NiCu2Zn [P4/mmm]
functional: revPBE
volume: 12.2 Å³/atom
lab value: volume 12.01 Å³/atom (diffraction)

LiRhAl2 [Fm-3m, cubic]
functional: GGA-PBEsol
volume: 13.4 Å³/atom
lab value: volume 13.35 Å³/atom (diffraction)

ZrPt3S6Se2 [P3m1, trigonal]
functional: PBE+D3(BJ)
volume: 19.2 Å³/atom

ZrNiSi2 [Pmn21, orthorhombic], +1.5% biaxial strain in the (100) plane
functional: GGA-PBEsol
volume: 14.3 Å³/atom

hexagonal diamond Si
functional: optB86b-vdW
volume: 20.3 Å³/atom
lab value: Si (Fd-3m): volume 20.02 Å³/atom (298 K, diffraction)

In3P2Sb [I-4m2]
functional: WC
volume: 28.6 Å³/atom

alpha-AlH3, -2.25% biaxial strain in the (10-10) plane
functional: r²SCAN
volume: 8.0 Å³/atom
lab value: unstrained AlH3 (Pnnm): volume 9.52 Å³/atom (293 K, diffraction)

ScCdInC2 [P-4m2, tetragonal]
functional: optB88-vdW
volume: 17.7 Å³/atom

AgAsBr4 [P2/m, monoclinic], at 1 GPa
functional: PET-OMat-S (machine-learned potential)
volume: 28.9 Å³/atom

ZrNbN2 [P4/mmm, tetragonal]
functional: GGA-PBE
volume: 11.4 Å³/atom

AgZn [P4/mmm, tetragonal]
functional: PET-MAD-S 1.6 (machine-learned potential)
volume: 15.6 Å³/atom
lab value: AgZn (Pm-3m): volume 15.72 Å³/atom (diffraction)

ScInN2 [P4/mmm, tetragonal], at 1.5 GPa
functional: r2SCAN+rVV10
volume: 12.0 Å³/atom

GeSiO4 [I-4]
functional: rigid-ion Morse (force field)
remark: doubtful
volume: 18.9 Å³/atom

Nd2NiO4 [I4/mmm, tetragonal], -2% biaxial strain in the (110) plane
functional: rigid-ion Morse (force field)
volume: 13.6 Å³/atom
lab value: unstrained Nd2NiO4 (I4/mmm): volume 12.96 Å³/atom (diffraction)

Fe3Ni2 [Fmmm], +1% biaxial strain in the (001) plane
functional: GGA-PBEsol
volume: 10.9 Å³/atom

Al2NCl [P3m1]
functional: rVV10
volume: 18.7 Å³/atom

CoNi2Si6 [Immm, orthorhombic]
functional: GFN1-xTB (tight binding)
volume: 14.4 Å³/atom

Ba3Al3SiGe2 [R32, rhombohedral]
functional: GGA-PBE
volume: 28.5 Å³/atom

ZrAg5 [F-43m, cubic]
functional: EAM (force field)
volume: 18.3 Å³/atom

GeSi7 [P-43m]
functional: GGA-PBEsol
volume: 20.7 Å³/atom

Zn6S3Se2Te [P3m1, trigonal]
functional: PET-MAD-S 1.6 (machine-learned potential)
volume: 22.1 Å³/atom

cubic TiS2 [Fd-3m], +0.75% biaxial strain in the (001) plane
functional: PET-OMAD-S+D3(BJ) (machine-learned potential)
volume: 17.5 Å³/atom
lab value: unstrained TiS2 (C2/m): volume 39.12 Å³/atom (diffraction)

La2FeAlO6 [P4/mmm, tetragonal]
functional: r²SCAN
remark: doubtful
volume: 11.4 Å³/atom

Zr3Fe4Sb2 [P-62m], +1.5% uniaxial strain along [11-20]
functional: MACE-MPA-0 (machine-learned potential)
volume: 17.9 Å³/atom